Computed values

Experimentally, Ca4Sb2O (I4/mmm) has a volume of 25.53 Å³/atom (diffraction). According to r2SCAN+rVV10, anti-Ruddlesden-Popper Ca$_4$Sb$_2$O has a mean atomic volume of 25 Å³/atom.

According to PBEsol, tetragonal Pt$_5$InP [No. 123] has an intrinsic resistivity at 300 K of 16 μΩ-cm.

According to r2SCAN, hexagonal K$_3$Ba$_3$AsP$_2$ [No. 189] has an electronic dielectric constant of 7.10.

According to phonons at Γ and the response to a field (r2SCAN+rVV10), monoclinic platinum(II) iodide [No. 12] (temperature: 300, carriers: electrons, doping: 19) has an AMSET input static dielectric constant ε$_0$ of 7.0 and an effective PO phonon energy ħω_PO of 15 meV.

At the r2SCAN+rVV10 level, rhombohedral Pb$_2$BiF$_4$ [No. 160] shows a formation energy from the elements of -2.2 eV per atom.

According to PBEsol, Ca2AgAl7 [P4mm] has a calculated bandgap energy of 0.0 eV.

At the HSE06 with spin-orbit coupling level, CdI2-type zirconium ditelluride shows a HSE06+SOC band gap of 0.00 eV and a signed inversion gap at the HSE06 level (positive if normal, negative if inverted) of 0.30 eV.

At the r2SCAN+rVV10 level, PbSnSe2 [R-3m] shows a formation energy from the elements of -0.5 eV per atom.

According to HSE06, TlReO4 [P213] has a calculated bandgap energy of 4.9 eV.

Measurements on LaS (Fm-3m) find a linear thermal expansion coefficient of 11.6 10⁻⁶/K (300 K). At the PBEsol, quasi-harmonic to first order level, NaCl-type lanthanum monosulfide shows an orientationally averaged linear TEC α at T = 300 K (GGA-PBEsol) of 9.2 ppm/°C, an average linear thermal expansion coefficient from 300 to 1000 K calculated with PBEsol of 9.9 ppm/°C, an average Grüneisen parameter at 300 K (PBEsol) of 1.52 and an α$_V$ B$_T$ (300 K, PBEsol) of 2.43 MPa/K.

At the r2SCAN level, rhombohedral Bi$_2$SnSe$_4$ [No. 160] shows a mean atomic volume of 31 Å³/atom.

At the r2SCAN+rVV10 with independent particles and HSE06's gap, where absorption reaches 1 per μm level, CaTiN2 [Pmmn] shows a photon energy at α = 1 × 10⁴ cm⁻¹ of 1.85 eV.

In the lab, BiTaO4 (Pnna) shows a volume of 13.72 Å³/atom (diffraction). At the r2SCAN+D3 level, orthorhombic bismuth tantalate [No. 36] shows a mean atomic volume of 14 Å³/atom.

According to r2SCAN, NaCu3O2 [Ibam] has a mean atomic volume of 13 Å³/atom.

According to isotropic Eliashberg theory in PBEsol, tetragonal BaLaSi$_4$ [No. 119] has an isotropic Eliashberg T$_c$ of 2.1 K.

According to r2SCAN, hexagonal Hf$_2$CTe [No. 194] has a mean atomic volume of 18 Å³/atom.